* Bi3InSe6 (space group No. 166), R-3m site ordering, fraction of unlike pairs = 17%: rev-vdW-DF2 V/N 28.1 Å^3/atom
* Ba2SrO3 (space group No. 12), C2/m-ordered: SevenNet-0 (machine-learned potential) V/N 20.5 Å^3/atom
* H8NC3Cl (space group P21/c): r2SCAN+D3(BJ)-ATM V/N 9.2 Å^3/atom; vs experiment: volume 9.42 Å³/atom (296 K, diffraction)
* Mo2NbW8 (space group C2/m), at 6 GPa: PET-OMat-S (machine-learned potential) V/N 15.9 Å^3/atom
* ordered AlSe0.2S0.8 (space group No. 71): DFT (PBEsol) V/N 17.4 Å^3/atom
* TlCu3Se2 (space group C2/m): r2SCAN50 V/N 20.4 Å^3/atom
* rock-salt GaP (space group Fm-3m): r2SCAN+SOC V/N 16.8 Å^3/atom; vs experiment: GaP (F-43m): volume 20.24 Å³/atom (diffraction)
* Fe3Si (space group No. 225): rVV10 V/N 11.1 Å^3/atom; vs experiment: volume 11.24 Å³/atom (diffraction)
* ordered Zr0.5Ti0.5Te2 (space group No. 10), uniaxial strain ε = +2% along [001]: rev-vdW-DF2 V/N 28.4 Å^3/atom
* Na4Au2I5Cl (space group C2/m): DFT (PBEsol) V/N 29.8 Å^3/atom
* Nb2TiTa2C5 (space group No. 160), 2 GPa: PET-MAD-S 1.6 (machine-learned potential) V/N 10.9 Å^3/atom
* ordered In0.25Al0.75As0.5P0.5 (space group No. 156), uniaxial strain ε = -0.5% along [11-20]: OFR2 V/N 22.7 Å^3/atom